Simulation summary

[mTASK] KTaO3 (space group Pm-3m), Nb substituting for K, 1 in 8 (remark: doubtful: the moment doesn't fit the electron count, so bands are partly filled on this k-mesh): calculated largest E_g near the Fermi energy = 1.843 eV, calculated E_LUMO − E_HOMO = 0.000 eV [measured: undoped KTaO3 (Pm-3m): band gap 3.42 eV]
[HISS] 3R beta-CuCNS: calculated largest E_g near the Fermi energy = 4.064 eV, calculated E_LUMO − E_HOMO = 4.064 eV [measured: band gap 3.6 eV (beta, hexagonal (rhombohedral), powder, UV-visible absorption)]
[SG4] hexagonal delafossite YCuO₂: calculated largest E_g near the Fermi energy = 2.682 eV, calculated E_LUMO − E_HOMO = 2.682 eV [measured: YCuO2 (phase not stated): optical gap 3.5 eV]
[HSE06] RbLaW₂O₈ (space group C2/m), S on the O site (site 4 of 5), 1 in 16: calculated largest E_g near the Fermi energy = 3.820 eV, calculated E_LUMO − E_HOMO = 3.820 eV
[PBE0] Ba₂Se₃S (space group P1), neutral vacancy on the Se sublattice (site 2 of 3), 36-atom cell: calculated largest E_g near the Fermi energy = 2.788 eV, calculated E_LUMO − E_HOMO = 2.788 eV
[HSE06+SOC] MgCN₂ (space group R3̄m), Ta on the Mg site, 1 in 16: calculated largest E_g near the Fermi energy = 3.030 eV, calculated E_LUMO − E_HOMO = 1.712 eV, total magnetic moment per cell = 2.952 μ_B, largest on-site spin moment = 1.843 μ_B, maximum magnitude of the site-projected orbital moment = 0.207 μ_B
[vdW-DF-cx] Hf₂ZrSn₂S₁₀ (space group Cm): calculated largest E_g near the Fermi energy = 0.382 eV, calculated E_LUMO − E_HOMO = 0.382 eV
[AM05] MgPb₃S₃Se (space group P1), neutral vacancy on the Pb sublattice (site 2 of 3), 32-atom cell: calculated largest E_g near the Fermi energy = 1.056 eV, calculated E_LUMO − E_HOMO = 0.000 eV
[HISS] Ga2Al2P3As (space group Pm): calculated largest E_g near the Fermi energy = 2.364 eV, calculated E_LUMO − E_HOMO = 2.364 eV
[HSE06] Al4P3As (space group Pmm2): calculated largest E_g near the Fermi energy = 2.045 eV, calculated E_LUMO − E_HOMO = 2.045 eV
[optB88-vdW] Ba₂SrHf₂O₇ (space group I4/mmm): calculated largest E_g near the Fermi energy = 3.776 eV, calculated E_LUMO − E_HOMO = 3.776 eV
[HSE06] Bi6TeO12 (space group R-3), S substituting for O (next to 1 Te), 1 in 24: calculated largest E_g near the Fermi energy = 3.307 eV, calculated E_LUMO − E_HOMO = 3.307 eV
[r2SCAN] matlockite-type BaFCl (space group P4/nmm), neutral interstitial Ba, 24-atom cell: calculated largest E_g near the Fermi energy = 4.027 eV, calculated E_LUMO − E_HOMO = 0.329 eV
[vdW-DF] chalcopyrite CuAlS₂ (space group I4̄2d), Fe on the Al site, 1 in 8: calculated largest E_g near the Fermi energy = 1.232 eV, calculated E_LUMO − E_HOMO = 0.179 eV [measured: undoped CuAlS2 (chalcopyrite, I-42d): band gap 3.49 eV (300 K, direct, electroreflectance)]
[DD-RSH-CAM] CuAlI₄ (space group I4̄), Si on the Al site, 1 in 5: calculated largest E_g near the Fermi energy = 1.943 eV, calculated E_LUMO − E_HOMO = 1.837 eV, total magnetic moment per cell = 1 μ_B, largest on-site spin moment = 0.191 μ_B
[rMGGAC] In6P5As (space group C2): calculated largest E_g near the Fermi energy = 1.716 eV, calculated E_LUMO − E_HOMO = 1.716 eV